compound  symmetry  system  method  remark  highest optical phonon frequency at Γ [cm⁻¹]  measured
W₂MoS₅Se  #8  -  PET-MAD-S 1.6+D3(BJ) (machine-learned potential)  without LO-TO splitting  428  -
Fe4CoPtNi2  P4/mmm  -  MACE-MPA-0 (machine-learned potential)  without LO-TO splitting  250  -
strontium hafnium titanium oxide (Sr₂HfTiO₆)  #25  -  SevenNet-l3i5+D3(BJ) (machine-learned potential)  without LO-TO splitting  767  -
hafnium platinum sulfide (HfPtS₄)  #10  -2.4% (100) biaxial strain  PBE+D3(BJ)  without LO-TO splitting  356  -
tetragonal YOCl  -  strained +1.12% in shear between [001] and [100]  PBE  without LO-TO splitting  504  -
InGaPAs  #156  -2.4% biaxial strain parallel to (0001), zero out-of-plane strain  MACE-MPA-0 (machine-learned potential)  without LO-TO splitting  312  -
Bi₆TeSe₅  #156  -  PET-OMat-S+D3(BJ) (machine-learned potential)  without LO-TO splitting  166  -
cesium rubidium hydride (CsRbH₂)  #123  -  PBE  without LO-TO splitting  541  -
cubic perovskite CaSnO₃  #221  -  rigid-ion Morse (force field)  without LO-TO splitting  780  -
HgZn5S3Se3  P3m1  -  MACE-MPA-0 (machine-learned potential)  without LO-TO splitting  304  -
parascandolaite (KMgF₃)  -  +1% (110) biaxial strain  SevenNet-l3i5+D3(BJ) (machine-learned potential)  without LO-TO splitting  452  unstrained KMgF3 (Pm-3m): highest zone-centre phonon = 456.7 cm⁻¹ (single crystal, infrared reflectivity at room temperature)
indium gallium aluminum oxide (InGaAl₂O₆)  #146  -  MACE-MPA-0 (machine-learned potential)  without LO-TO splitting  670  -
wurtzite MgSe  #186  -  PBEsol  without LO-TO splitting  289  -
intermetallic Pt₃Cu  #47  -  PET-MAD-S 1.6 (machine-learned potential)  without LO-TO splitting  197  -
magnesium zinc oxide (Mg₂ZnO₃)  #164  uniaxial strain ∥ [0001]: -3.6%, transverse dimensions constant  RPBE+D4  without LO-TO splitting  633  -
InCuAl2O4  P-6m2  -  PBE  without LO-TO splitting  758  -
SiGe  #51  -2% (010) biaxial strain  PET-OMAD-S (machine-learned potential)  without LO-TO splitting  500  Si0.5Ge0.5 (diamond-type random alloy, Fd-3m): highest zone-centre phonon = 490 cm⁻¹ (film, 300 K, Raman scattering)
lithium bismuth zirconium oxide (LiBiZr₂O₆)  #146  -  SevenNet-0 (machine-learned potential)  without LO-TO splitting  728  -
In2AlP2Sb  I-4m2  -0.75% biaxial strain in the (001) plane  LDA  without LO-TO splitting  395  -
zirconium titanium germanide (Zr₃Ti₂Ge₃)  #193  -  PET-OMat-S (machine-learned potential)  without LO-TO splitting  304  -
B2 NiAl  -  +1.6% biaxial strain parallel to (111), zero out-of-plane strain  PBEsol  without LO-TO splitting  299  -
gallium indium antimonide (GaInSb₂)  #156  -  LDA  without LO-TO splitting  213  -
CoPdNi6  P4/mmm  -  PET-OMat-S (machine-learned potential)  without LO-TO splitting  275  -
Ge₄SeTe₃  #12  -  LDA  without LO-TO splitting  172  -
lithium zinc oxide (Li₆ZnO₄)  #137  +1% (001) biaxial strain  PET-OMAD-S (machine-learned potential)  without LO-TO splitting  677  -
TiAl3-type TaGa₃  -  -1% (001) biaxial strain  PBE  without LO-TO splitting  234  -
Al₅BP₆  #8  cell parameters taken from Ga₅BP₆  PBEsol  without LO-TO splitting  630  -
tetragonal CsO2  I4/mmm  -3.6% biaxial strain in the (001) plane  LDA  without LO-TO splitting  1200  unstrained CsO2 (I4/mmm): highest zone-centre phonon = 1136 cm⁻¹ (single crystal, Raman)
AgInAsCl  #156  +2% (0001) biaxial strain  r2SCAN  without LO-TO splitting  225  -
rock-salt InN  -  -  SevenNet-0 (machine-learned potential)  without LO-TO splitting  267  InN (F-43m): highest zone-centre phonon = 457 cm⁻¹ (film, Raman scattering)
SnGe₃Te₄  #12  -  PET-OMAD-S (machine-learned potential)  without LO-TO splitting  150  -
Co₂NI  #156  -  MACE-MPA-0 (machine-learned potential)  without LO-TO splitting  474  -